DFT results

| Compound | Symmetry | System | Functional | Remark | Result | experiment |
|---|---|---|---|---|---|---|
| Mg4 O7 Zn3 | No. 166 | - | PBEsol | - | heat of formation -2.21 eV atom⁻¹ | - |
| Ga1 In1 N3 Y1 | No. 156 | - | LDA | - | me* 0.15 m_e | - |
| Co1 Pt1 Si2 | No. 99 | - | r²SCAN | - | average band velocity magnitude at EF 3.894 10⁵ m/s | - |
| TaS2 | - | sheet, +0.75% biaxial strain in its plane | PBEsol | - | work function φ 5.07 eV | - |
| TaN | P-62m | +1.6% uniaxial strain along [0001], other dimensions held | RPBE | - | D(E) averaged from about 0.2 eV below to about 0.2 eV above EF 0.096 states/eV per atom | - |
| tetragonal potassium hexachlorostannate | - | +3% [001] uniaxial strain, lateral dimensions fixed | rSCAN | - | me* 0.69 m_e | - |
| Mg1 S1 Se1 Zn1 | No. 156 | (0001) biaxial strain, ε∥ = +2.4%, ε⊥ = 0 | PBEsol | - | static dielectric constant 9.0 | - |
| Be1 Cd2 S3 | No. 156 | - | vdW-DF-cx | - | hole conductivity effective mass (directional harmonic mean) 0.403 m_e | - |
| Co1 Ni1 Si4 | No. 12 | (001)-plane biaxial strain: -0.75% | SevenNet-l3i5 (machine-learned potential) | - | volume 12.9 A^3/atom | - |
| Mo2 Sc1 V1 | No. 10 | (010) biaxial strain, ε∥ = +3%, ε⊥ = 0 | PBEsol | without LO-TO splitting | highest optical phonon frequency at Γ 273 cm⁻¹ | - |
| Mg1 S4 Se1 Zn4 | No. 160 | (10-10) biaxial strain, ε∥ = +1.5%, ε⊥ = 0 | PBEsol | - | mean distance to the closest neighbouring atom 2.366 Å; shortest bond length from Se to its first coordination sphere 2.425 Å; longest Se bond length in the first coordination shell 2.466 Å | - |
| ordered Sc₀.₅Ga₀.₅N | No. 166 | (10-10)-plane biaxial strain: +0.5% | r²SCAN | - | calculated lowest direct band-gap energy E_dir 3.248 eV | - |
| Cu1 Mg1 O2 | No. 156 | ordered, space group P3m1, 25% unlike pairs | PBEsol | - | volume 11.5 A^3/atom | - |
| ordered Si₀.₅Sn₀.₅ | No. 15 | (001)-plane biaxial strain: +1% | PBE | - | longest Si bond length in the first coordination shell 2.642 Å; out-of-plane strain normal to (001) -0.864 % | - |
| Al1 Co8 Ti1 W2 | No. 156 | - | PBEsol | - | density 10.84 g/cm3; mean distance to the closest neighbouring atom 2.414 Å; lattice parameter a 4.638 Å; unit-cell parameter c 7.516 Å; average nearest-neighbor distance at the 16-coordinate W site 2.737 Å | - |
| MgZn2O3 | P-3m1 | +4.5% biaxial strain in the (0001) plane, other dimensions held | PBEsol | - | softest optical mode frequency at q = 0 (negative if unstable) 92.61 cm⁻¹; ε∞ (isotropic average) 4.822 | - |
| LaAlO3 | Imma | - | PBEsol | - | E − E(Pm-3m) -5.38 meV per atom | - |
| NbMo2TaS8 | P-6m2 | at 2 GPa | r²SCAN+D3(BJ) | - | ΔV/V0 -3.602 % | - |
| Ir1 W1 | No. 221 | - | MACE-MPA-0 (machine-learned potential) | - | volume 15.6 A^3/atom | Ir1 W1 (Pmma): volume 14.78 Å³/atom (diffraction) |
| Al8 N1 P7 | No. 160 | - | r²SCAN | doubtful: it includes the strain energy of another functional's geometry | heat of formation -0.71 eV atom⁻¹ | - |
| Cu2PbGeSe4 | I-4 | -1.5% biaxial strain in the (001) plane | PBE | - | strain energy 1.695 meV per atom; mean in-plane stress (negative in compression) -0.672 GPa | - |
| O7 Sc1 Si2 Y1 | No. 5 | (001)-plane biaxial strain: +3.6% | r²SCAN | - | longest Sc bond length in the first coordination shell 2.174 Å; out-of-plane strain normal to (001) -3.749 % | - |
| Ga5AlN6 | Cm | +0.8% biaxial strain in the (001) plane | PBEsol | - | strain energy 1.505 meV per atom; mean in-plane stress (negative in compression) 2.788 GPa | - |
| Al2 In4 P5 Sb1 | No. 6 | -4.5% axial strain in the [001] direction | SCAN | - | hole conductivity effective mass (directional harmonic mean) 0.223 m_e | - |